Benchmark for morinite (NaCa2Al2(PO4)2(OH)F4·2H2O)

Density: calculated: r2SCAN 2.99 g/cm³ | lab: 2.962 g/cm³ (morinite)
Volume: calculated: r2SCAN 9.81 Å³/atom | lab: 9.82 Å³/atom (diffraction)